Computed values

We ran PET-OMat-S (machine-learned potential) on SrMg2Pt in Cmcm and found that its volume per atom is 25.2 Å³ per atom.

When Li₃NbS₂Se₂ in Cmm2 (biaxial ε∥ = -1.6%, (100) plane) is calculated with PET-OMat-S (machine-learned potential), the volume per atom is 29.0 Å³ per atom.

When SbO₂IF₈ in P2₁/c (at 2 GPa) is calculated with r²SCAN+D3(BJ), the volume per atom is 12.5 Å³ per atom. Experiment gives SbO2IF8 (P21/c) at ambient pressure a volume of 14.60 Å³/atom (diffraction).

We ran HSEsol on TiNi₂Zn in P4/mmm and found that its volume per atom is 12.2 Å³ per atom.

When TlCuSe in P6₃/mmc is calculated with DFT-PBEsol, the volume per atom is 22.7 Å³ per atom.

When Y₄HfTi₃O₁₄ in R3̄m is calculated with DFT-r2SCAN, the volume per atom is 12.0 Å³ per atom.

When Au₂ClF₃ in C2 is calculated with rVV10, the volume per atom is 17.8 Å³ per atom.

We ran rev-vdW-DF2 on NCl in P-1 and found that its volume per atom is 23.6 Å³ per atom.

We ran rev-vdW-DF2 on Sr2Pb4O4BrCl3 in P1 (-1% biaxial strain in the (001) plane) and found that its volume per atom is 24.3 Å³ per atom.

We ran DFT-r2SCAN on MnIn₁₂ in Im3̄ (at 1 GPa) and found that its volume per atom is 24.5 Å³ per atom.

We ran DFT-r2SCAN on NbAuGa in P6̄m2 and found that its volume per atom is 16.7 Å³ per atom.

When CdZnSSe in P6₃mc is calculated with DFT-HSE06, the volume per atom is 24.3 Å³ per atom.

When Bi₂PS in R3̄m is calculated with N12, the volume per atom is 24.0 Å³ per atom.

When RbKSrCr₂O₈ in R3m (biaxial ε∥ = +1.5%, (0001) plane) is calculated with r²SCAN+rVV10, the volume per atom is 15.4 Å³ per atom.

When C40 VSi₂ in P6₂22 (uniaxially strained by -2% along [0001]) is calculated with PET-OMat-S (machine-learned potential), the volume per atom is 12.7 Å³ per atom. Experiment gives unstrained VSi2 (P6422) a volume of 12.82 Å³/atom (diffraction).

When Ca₂PtO₄ in Cmmm is calculated with DFT-r2SCAN, the volume per atom is 14.5 Å³ per atom.

We ran DFT-PBEsol on ZnScAlTe4 in I-4 and found that its volume per atom is 32.0 Å³ per atom.

When BeCd₄S₅ in I4̄ is calculated with DFT-HSE06, the volume per atom is 22.7 Å³ per atom.

We ran rVV10 on C₁₀H₁₄O₄Pt in P1̄ (biaxial ε∥ = -0.8%, (001) plane) and found that its volume per atom is 9.1 Å³ per atom. When unstrained C10H14O4Pt (P-1) is measured, the volume is 9.54 Å³/atom (200 K, diffraction).

When AgGaS₂ in P4̄m2 is calculated with r²SCAN0, the volume per atom is 21.3 Å³ per atom. Experiment gives AgGaS2 (I-42d) a volume of 21.15 Å³/atom (diffraction).

When thortveitite-type Sc₂Ge₂O₇ is calculated with DFT (LDA), the volume per atom is 12.2 Å³ per atom.

We ran r²SCAN+D3(BJ) on CS₂ in Cmce (at 2 GPa) and found that its volume per atom is 21.7 Å³ per atom.

When Ti₄W₅ in P3̄m1 is calculated with r²SCAN+SOC, the volume per atom is 16.0 Å³ per atom.

We ran DFT-r2SCAN on Ba₅Si in P4/mmm and found that its volume per atom is 53.4 Å³ per atom.